C14H16N8O4Pt (P-1): theory against experiment

Volume. Calculations give 9.93 Å³/atom with r²SCAN+rVV10. Measurements give 10.41 Å³/atom (150 K, diffraction).